Calculated properties

- α-SnSe, +0.75% uniaxial strain along [001]: HSE06 calculated E_g^dir 1.423 eV; vs measured: unstrained SnSe (orthorhombic, Pnma): smallest direct gap = 1.2 eV (300 K)
- PtAg15 (space group P-6m2): EAM (force field) incompressibility 101 GPa
- PtAuSe2 (space group P2/m): PBEsol atomic volume 22 Å3/atom
- fluorite-type AmO2: WC maximum local spin moment 4.957 μ_B
- CsUZrTe5 (space group Pmma), +0.75% shear strain between [001] and [010]: PBEsol density of electronic states g(E) within roughly 0.4 eV on either side of the Fermi level 0.885 states/eV per atom, near-E_F spin polarization 69.16 %, maximum local spin moment 1.784 μ_B, E_strain 0.059 meV/atom, shear stress 0.076 GPa
- ZrNb2N (space group P4/nmm): PET-OMat-S (machine-learned potential) atomic volume 16 Å3/atom
- CuGeF6 (space group R-3): PET-OMat-S (machine-learned potential) atomic volume 12 Å3/atom
- ScCr2B6 (space group P6/mmm): HSE06 density of electronic states g(E) within roughly 0.4 eV on either side of the Fermi level 0.184 states/eV per atom, near-E_F spin polarization 4.90 %, shear modulus (VRH average) 220.7 GPa, E_Hill 491.9 GPa, elastic stiffness constant C11 605.3 GPa, elastic stiffness constant C12 67.43 GPa
- Y5AgSe8 (space group I-4), +3.38% shear strain between [001] and [100]: N12 absorption edge at α = 10 μm⁻¹ 2.046 eV, reflectivity R(λ = 589 nm) 39.54 %, refractive index n (λ = 589 nm) 4.310, extinction coefficient κ (λ = 589 nm) 0.563, refractive index n (λ = 193 nm) 1.712, extinction coefficient κ (λ = 193 nm) 2.226
- Cs2Sc2Bi2S (space group I4/mmm): HSE06 calculated energy band gap 0.0 eV
- InAl7N2As6 (space group Pmm2): r2SCAN-L density of electronic states g(E) within roughly 0.4 eV on either side of the Fermi level 0.122 states/eV per atom
- UNi2P2O10 (space group P-1): HISS atomic volume 12 Å3/atom
- Ag (space group Im-3m): GW (G0W0 from PBE) calculated energy band gap 0.0 eV; vs measured: Ag (Fm-3m): band gap = 0 eV (a metal, no gap)
- tetragonal CHN: MGGAC (remark: doubtful) orientationally averaged effective hole mass (harmonic average) 3.133 mₑ
- Mg3Pd4In2 (space group P-3m1): vdW-DF-cx (remark: doubtful: it includes the strain energy of another functional's geometry) enthalpy of formation -0.6 eV per atom
- Al4B3N3As4 (space group R3m): PBEsol calculated energy band gap 0.0 eV
- NiSi (space group Pmmn), +3.6% shear strain between [010] and [100]: HSE06 density of electronic states g(E) within roughly 0.2 eV on either side of the Fermi level 0.188 states/eV per atom, Fermi-surface average of v_F 8.124 10⁵ m/s
- Ba3SrTa2O9 (space group P63/m), +0.8% biaxial strain in the (0001) plane: r2SCAN calculated E_g^dir 4.588 eV
- PtCu3 (space group Pm-3m): EAM (force field) atomic volume 12 Å3/atom
- Hf2ZrNbS8 (space group P3m1), at 8 GPa: r2SCAN+D3(BJ) volumetric change -12.66 %
- Ba5BiAsO2 (space group Cm): HSE06 (remark: doubtful) orientationally averaged effective hole mass (harmonic average) 1.226 mₑ
- γ-MnS, at 6 GPa: WC (remark: not the ground state) total magnetic moment per atom 0.0 μB/atom
- HfSnPt2S8 (space group P2/m): rev-vdW-DF2 mean distance between the tin site and the 6 closest atoms 2.581 Å
- Ga8Al4AsPSb10 (space group Cm): PBEsol enthalpy of formation -0.1 eV per atom